Simulation summary

Mg2V2O7 (magnesium pyrovanadate) in C2/m, biaxially strained by -1% in the (100) plane
functional: GGA-PBEsol
average volume per atom: 11.9 Å3/atom
experimental value: unstrained Mg2V2O7 (P-1): volume 12.13 Å³/atom (diffraction)

In6As5Sb in P-4m2
functional: GFN1-xTB (tight binding)
average volume per atom: 29.2 Å3/atom

Co4GaAlSn2 in Pmmm
functional: r²SCAN
magnetic moment: 0.37 μB per atom

LiZnP (lithium zinc phosphide) in P6_3mc
functional: PET-OMAD-S (machine-learned potential)
ΔHf: -0.53 eV atom⁻¹

NaLi2MoF6 in R-3
functional: GGA-PBEsol
lowest ω_opt(Γ) (< 0 if imaginary): 110.6 cm^-1

AuCu in I4_1/amd
functional: r²SCAN+D3(BJ)-ATM
average volume per atom: 14.5 Å3/atom
experimental value: AuCu (P4/mmm): volume 14.39 Å³/atom (diffraction)

Cu3AsS4 in P-43m, biaxially strained by +2.4% in the (001) plane
functional: rMS-RPBEl
average volume per atom: 19.0 Å3/atom
experimental value: unstrained Cu3AsS4 (Pmn21): volume 18.46 Å³/atom (diffraction)

Cd3Hg2STe4 in R3m
functional: r²SCAN50+SOC
calculated E_gap: 2.37 eV

AlB in R-3m
functional: PET-OMAD-S (machine-learned potential)
Hill shear modulus: 85.50 GPa
Hill Young's modulus EH: 211.9 GPa
elastic constant C11: 364.9 GPa
elastic constant C12: 41.65 GPa
elastic constant C13: 50.90 GPa
elastic constant C33: 227.7 GPa

MgSc2Cd in Fm-3m
functional: BLYP
average volume per atom: 23.2 Å3/atom

Pb2CuZnO4 in P4/mmm
functional: SevenNet-l3i5 (machine-learned potential)
average volume per atom: 16.2 Å3/atom

Mo3GaC2 in P63/mmc
functional: GGA-PBEsol
remark: without LO-TO splitting
maximum zone-center phonon frequency (no LO-TO splitting): 663 cm^-1

Ti2CO in P-3m1
functional: WC
electronic DOS in a window of about ±0.4 eV centered on the Fermi energy: 0.503 states/eV per atom

V2Co3 in I4/mmm, pressure: 8 GPa
functional: SevenNet-l3i5 (machine-learned potential)
lowest ω_opt(Γ) (< 0 if imaginary): 114.9 cm^-1

CsKLi2ZrSe4 in P2
functional: vdW-DF2
average volume per atom: 32.9 Å3/atom

ZrAs (zirconium monoarsenide) in R3m
functional: OFR2
electronic DOS in a window of about ±0.2 eV centered on the Fermi energy: 0.271 states/eV per atom
Fermi-surface average of vF: 3.198 10⁵ m/s